{"formula": "(010) ordered Ta₀.₅Nb₀.₅As₀.₅P₀.₅ surface", "sg": "Pc", "case": "9.6 Å film", "xc": "DFT-PBEsol", "surface energy σ [J m-2]": 2.25}
{"formula": "Na₂Au₃", "case": "(100) film, about 7 Å thick, with Ag for the outermost Au", "xc": "DFT-PBE", "remark": "doubtful", "mean density of states in a window of roughly ±0.2 eV centred on E_F [states/eV per atom]": 0.329}
{"formula": "ordered Cd₀.₅Zn₀.₅S₀.₇₅Se₀.₂₅", "sg": "P3m1", "case": "neutral Cd-site vacancy (VCd) (site 1 of 2), 32-atom cell", "xc": "DFT-r2SCAN", "remark": "doubtful: the moment doesn't fit the electron count, so bands are partly filled on this k-mesh", "net spin magnetic moment per cell [μ_B]": 1.556, "maximum site-projected spin moment [μ_B]": 0.233}
{"formula": "TiV₃Co₂Pd₂Si₄", "sg": "Pm", "xc": "SevenNet-l3i5 (machine-learned potential)", "v_t (polycrystal) [km s⁻¹]": 3.043, "θ_D from elastic constants [K]": 430.3}
{"formula": "Nb2C", "sg": "P-3m1", "xc": "DFT-PBEsol", "mean density of states in a window of roughly ±0.4 eV centred on E_F [states/eV per atom]": 0.502}
{"formula": "(11-20) ordered Mg₀.₅Zn₀.₅O surface", "sg": "P3m1", "case": "4.9 Å film", "xc": "DFT-PBEsol", "computed lowest direct band-gap energy E_dir [eV]": 2.125, "experimental value": "Mg0.5Zn0.5O (alloy, P63mc): band gap 4.5 eV (film)"}
{"formula": "MoSeTe", "sg": "R3m", "xc": "MACE-MPA-0+D3(BJ) (machine-learned potential)", "average volume per atom [Å^3/atom]": 22.1}
{"formula": "WSSe", "sg": "P-3m1", "case": "sheet, 2 layers", "xc": "PBE0@PBE", "ionization potential (IP) [eV]": 5.13}
{"formula": "SnGeSb2Te2Se3", "sg": "Cm", "xc": "DFT-PBE", "average volume per atom [Å^3/atom]": 30.3}
{"formula": "Ge₂BiSbTe₅", "sg": "Cm", "xc": "SevenNet-l3i5 (machine-learned potential)", "average volume per atom [Å^3/atom]": 33.0}
{"formula": "SnSe (tin selenide)", "case": "(001) film, about 12 Å thick, with Te for the outermost Se", "xc": "rev-vdW-DF2", "mean nearest-neighbour (NN) spacing [angstrom]": 2.917, "distance between the outermost atomic planes [angstrom]": 9.405, "nearest-neighbour separation between a substitutional atom and the host film [angstrom]": 3.049}
{"formula": "Sn₂Si₄CGe₅", "sg": "P1", "case": "neutral native Ge interstitial (Geᵢ), 24-atom cell, from the pure elements", "xc": "DFT-PBE", "defect formation energy [eV]": 2.53}
{"formula": "W2Co2BP", "sg": "Pmn21", "case": "(010) surface, 5.8 Å film", "xc": "DFT-PBEsol", "computed band gap [eV]": 0.00}
{"formula": "BiSb₃S₃Te₃", "sg": "Cm", "xc": "HSE06@PBE", "computed lowest direct band-gap energy E_dir [eV]": 0.528}
{"formula": "(110) B2 AgY surface", "case": "15.2 Å film", "xc": "DFT-r2SCAN", "mean nearest-neighbour (NN) spacing [angstrom]": 3.048, "vertical distance between the film's topmost and bottommost nuclei [angstrom]": 12.81, "shortest nearest-neighbor distance [angstrom]": 2.999}
{"formula": "HgTe", "sg": "P3221", "case": "(10-10) surface, 6.8 Å film", "xc": "DFT-PBE", "vertical distance between the film's topmost and bottommost nuclei [angstrom]": 4.472, "shortest nearest-neighbor distance [angstrom]": 2.683}
{"formula": "(10-10) Co₂NiSi₆ surface", "sg": "P-3m1", "case": "13.2 Å film", "xc": "DFT-PBEsol", "workfunction [eV]": 4.93}
{"formula": "3C-SiC", "sg": "F-43m", "case": "N substituting for C, 1 in 16", "xc": "DFT-r2SCAN", "remark": "doubtful: it includes the strain energy of another functional's geometry", "substitution energy [eV]": -0.37}
{"formula": "Zn₃CdHg₂S₆", "sg": "P1", "xc": "Stillinger-Weber (force field)", "v_t (polycrystal) [km s⁻¹]": 2.118, "θ_D from elastic constants [K]": 251.6}
{"formula": "(0001) β-silicon nitride surface", "case": "4.4 Å film", "xc": "PW91", "remark": "doubtful: it includes the strain energy of another functional's geometry", "surface energy σ [J m-2]": 2.82, "experimental value": "Si3N4 (phase not stated): mean surface energy 1.8 J/m² (clean powder)"}
{"formula": "NiSi", "sg": "Pmmn", "case": "(110) surface, 8.8 Å film", "xc": "DFT (LDA)", "surface energy σ [J m-2]": 1.27}
{"formula": "ordered TiSi₀.₅Ge₀.₅N₂O", "sg": "P1", "xc": "MACE-MPA-0+D3(BJ) (machine-learned potential)", "average volume per atom [Å^3/atom]": 14.7}
{"formula": "CaMnAsBi", "sg": "I-4m2", "case": "under +3% of biaxial strain in the (001) plane (on the ordered crystal's own axes)", "xc": "DFT (LDA)", "maximum site-projected spin moment [μ_B]": 3.546}
{"formula": "(11-20) 2H-Si₀.₅Ge₀.₅ surface", "case": "7.9 Å film, hydrogen-capped", "xc": "MS2", "computed band gap [eV]": 2.13, "experimental value": "Si0.5Ge0.5 (alloy, amorphous): optical gap 1.43 eV (film, hydrogenated a-Si,Ge:H, about 50 at.% Ge, magnetron sputtered, Tauc plot)"}